Calculated properties

CoTaTe2 (P21/c) by r2SCAN+rVV10 → modulus of rigidity 20 GPa, elastic modulus (E) 51 GPa
tetragonal Ti2ON (P4/mmm) by r2SCAN meta-GGA → magnetization M 0.00 μB/atom
tetragonal K2MnV2O7 (P-42_1m) by r2SCAN+U → largest site-resolved magnetic moment 4.01 μB, μ0M 0.00 T, lowest energy among non-FM spin configurations, referenced to FM -1 meV per magnetic atom
tetragonal Rb2K4Co2O5 (P4_2/mnm) by r2SCAN+rVV10 → incompressibility 44 GPa
Mn2CoAl (F-43m) by r2SCAN meta-GGA → −ΔE_rxn for N2 uptake 5.34 eV per molecule, first-step gravimetric N2 capacity 7.2 %
FeCo4Al3 (P4/mmm), j: 0.4, double counting: fixed, bands: r2scan, kelvin: 600 by r2SCAN+DMFT at 600 K with J = 0.4 eV and a fixed double counting → magnetic-ion character at the poorer band edge in DMFT, set to 0 if gapless or if a wide band determines the gap 0.00 %
tetragonal ScMnPt6 (P4/mmm) by r2SCAN meta-GGA → average volume per atom 15.4 A^3/atom
hexagonal Mg2Ir12Si7 (P-6) by r2SCAN meta-GGA → average volume per atom 14.6 A^3/atom
VP4 (C2/c) by r2SCAN meta-GGA → average volume per atom 16.6 A^3/atom
orthorhombic AgAl3As2Se2 (Fmm2) by r2SCAN meta-GGA → modulus of rigidity 30 GPa, elastic modulus (E) 78.4 GPa
tetragonal LaAg2Si2 (I4/mmm) by DFT (PBEsol) → incompressibility 106 GPa
B3 MgTe by r2SCAN+rVV10 → modulus of rigidity 13.1 GPa, elastic modulus (E) 35.4 GPa
orthorhombic LiBaN (Pnma) by HSE06 hybrid DFT → calculated energy gap 1.31 eV
tetragonal MgCuAs (P4/nmm), (1 1 1) slab by r2SCAN meta-GGA → VBM depth below vacuum 4.45 eV
trigonal Sc3ZnGa2 (P-3m1) by r2SCAN meta-GGA → incompressibility 85 GPa
N-phase NaNbO3 by AMSET (on r2SCAN's bands) → electron mobility in the cell 10.7 cm²/Vs, hole mobility in the cell 2.4 cm²/Vs
Cr2Ta2O11 (R-3m) by HSE06 hybrid DFT → magnetization M 0.00 μB/atom
tetragonal CrTaO4 (I4_1md) by r2SCAN+U → incompressibility 233 GPa; vs observed: CrTaO4 (alloy, P42/mnm): bulk modulus = 181 GPa
orthorhombic LuMnSn2 (Pbam) by r2SCAN meta-GGA → average volume per atom 22.0 A^3/atom
tetragonal Ra4Ta4O11 (P4/mmm) by r2SCAN meta-GGA → magnetization M 0.00 μB/atom
monoclinic Al2Se3 (Cc), (0 1 0) slab by r2SCAN meta-GGA → surface formation energy 0.42 J m⁻²
sulvanite Cu3NbTe4 (P-43m) by an optimally tuned hybrid with spin-orbit coupling → calculated energy gap 1.51 eV
Rh3In2Sn2 (R-3m) by r2SCAN meta-GGA → formation energy from the elements -0.47 eV/atom
Zr2Co2In (P4/mbm), (210) surface by r2SCAN meta-GGA → surface formation energy 1.95 J m⁻²
orthorhombic Ti3IrO (Cmcm) by r2SCAN+DMFT at 600 K with a fixed double counting, paramagnetic → paramagnetic DMFT band gap 0.0 eV, ratio of the DMFT effective mass to the band mass 1.16, Sommerfeld constant per formula unit calculated within DMFT 8.4 mJ/(mol K²), DMFT instantaneous local magnetic moment 1.56 μB, long-time local moment from DMFT 0.10 μB
KZrS2F (P21/m) by HSE06 hybrid DFT → calculated energy gap 2.57 eV
orthorhombic CaW2O6 (Pnma) by HSE06 hybrid DFT (remark: the magnetic order is undecided) → largest site-resolved magnetic moment 0.22 μB, μ0M 0.10 T, lowest energy among non-FM spin configurations, referenced to FM 2.7 meV per magnetic atom
hexagonal AlTi2V2N3 (P6_3/mmc), NSP calculation by r2SCAN meta-GGA → incompressibility 230 GPa
orthorhombic NiSnSb2 (Immm) by r2SCAN meta-GGA → magnetization M 0.00 μB/atom
rock-salt YSb (Fm-3m) by derived from ABINIT (r2SCAN) and from the RPA on formation and cohesion (on r2SCAN's orbitals) → absolute difference between the RPA and DFT formation energies 0.017 eV/atom
BiMn2SbO6 (Pnma) by r2SCAN+U → magnetization M 0.00 μB/atom
CoRh (P4/mmm) by r2SCAN meta-GGA → largest site-resolved magnetic moment 2.25 μB, μ0M 1.39 T, spin polarization ratio at the Fermi energy (absolute value) 54 %, lowest energy among non-FM spin configurations, referenced to FM 87 meV per magnetic atom